Calculations on TiV2Co (Immm) with r²SCAN+rVV10 yield an electronic DOS in a window of about ±0.2 eV centered on the Fermi energy of 0.806 states/eV per atom and an average v_F of 3.025 10⁵ m/s.
Calculations on Mn₃Pt (Pm3̄m) (120° spin structure) with LDA yield an electronic DOS in a window of about ±0.2 eV centered on the Fermi energy of 0.557 states/eV per atom, an average v_F of 3.267 10⁵ m/s and a largest local magnetic moment (spin contribution) of 2.266 μB. In experiments on Mn3Pt (Pm-3m), the ordered moment is 3 μB (for Mn, give or take 0.3, at 77 K, by neutron diffraction, on a powder).
With r2SCAN, we obtain for Mn₂Fe₃Al₄ (P3̄m1) (at 12 GPa) an electronic DOS in a window of about ±0.2 eV centered on the Fermi energy of 0.387 states/eV per atom, a spin polarisation in the vicinity of the Fermi level of 2.58 % and a largest local magnetic moment (spin contribution) of 3.157 μB.
With PBEsol+SOC, we obtain for Sr₂Pt₄Si₃ (I4̄m2) an electronic DOS in a window of about ±0.2 eV centered on the Fermi energy of 0.591 states/eV per atom.
Calculations on ordered SnCd₀.₅Hg₀.₅S₂ (P2/m) with HSE06 yield an electronic DOS in a window of about ±0.2 eV centered on the Fermi energy of 0.092 states/eV per atom.
With PBEsol, we obtain for CoPtNi2Si5 (Imm2) (+4.5% biaxial strain in the (001) plane) an electronic DOS in a window of about ±0.2 eV centered on the Fermi energy of 0.427 states/eV per atom, a strain-induced change in total energy of 27.66 meV/atom and an average in-plane normal stress (+ tensile, − compressive) of 7.498 GPa.
With PBEsol, we obtain for Cu3AsTe4 (I-42m) (+3% shear strain between [110] and [001]) an electronic DOS in a window of about ±0.2 eV centered on the Fermi energy of 0.382 states/eV per atom, a strain-induced change in total energy of 2.086 meV/atom and a tangential stress of 0.826 GPa.
Calculations on PtSe (R3̄m) with r²SCAN+rVV10 yield an electronic DOS in a window of about ±0.2 eV centered on the Fermi energy of 0.503 states/eV per atom, an average v_F of 6.768 10⁵ m/s, a polycrystalline shear modulus in the Voigt-Reuss-Hill approximation of 30.33 GPa, a Young's modulus (Voigt–Reuss–Hill average) of 79.65 GPa, an elastic modulus C11 of 153.6 GPa and an elastic modulus C12 of 75.63 GPa.
With PBEsol+SOC, we obtain for MnPt₄Fe₅ (P4/m) an electronic DOS in a window of about ±0.2 eV centered on the Fermi energy of 0.789 states/eV per atom, a largest local magnetic moment (spin contribution) of 3.264 μB and a max. abs. orbital moment on a single atom of 0.068 μB.
With WC, we obtain for PbSiGe₆ (I4̄) (under biaxial strain of -1.5% in the (110) plane) an electronic DOS in a window of about ±0.2 eV centered on the Fermi energy of 0.025 states/eV per atom.
Calculations on Ca₃Ag₄In₂ (C2/m) with OFR2 yield an electronic DOS in a window of about ±0.2 eV centered on the Fermi energy of 0.548 states/eV per atom.
With LDA, we obtain for PuSb (Fm-3m) (+1.5% biaxial strain in the (001) plane) an electronic DOS in a window of about ±0.2 eV centered on the Fermi energy of 4.762 states/eV per atom, an average v_F of 0.597 10⁵ m/s, a spin polarisation in the vicinity of the Fermi level of 97.51 %, a largest local magnetic moment (spin contribution) of 4.803 μB, a strain-induced change in total energy of 7.987 meV/atom and an average in-plane normal stress (+ tensile, − compressive) of 2.732 GPa. In the lab, unstrained PuSb (NaCl type, Fm-3m) shows an ordered moment of 0.75 μB (for Pu, ferromagnetic phase).
With r2SCAN, we obtain for Fe₅RuPd₄ (Cmmm) (under biaxial strain of -1% in the (100) plane) an electronic DOS in a window of about ±0.2 eV centered on the Fermi energy of 0.791 states/eV per atom, a spin polarisation in the vicinity of the Fermi level of -28.01 % and a largest local magnetic moment (spin contribution) of 3.159 μB.
Calculations on MgLaNi2Ga2 (P-3m1) (+2.4% biaxial strain in the (0001) plane) with vdW-DF-C09 yield an electronic DOS in a window of about ±0.2 eV centered on the Fermi energy of 0.653 states/eV per atom and an average in-plane normal stress (+ tensile, − compressive) of 4.491 GPa.
With r2SCAN, we obtain for MnFeGe (Pmmn) an electronic DOS in a window of about ±0.2 eV centered on the Fermi energy of 0.448 states/eV per atom, a spin polarisation in the vicinity of the Fermi level of -36.62 %, a largest local magnetic moment (spin contribution) of 3.362 μB and an orbital moment m_orb of the most strongly magnetic element of 0.018 μB.
Calculations on ordered In₀.₅Ga₀.₅As (R3̄m) (under biaxial strain of +1.5% in the (112̄0) plane) with BLYP yield an electronic DOS in a window of about ±0.2 eV centered on the Fermi energy of 0.568 states/eV per atom and an average v_F of 7.433 10⁵ m/s.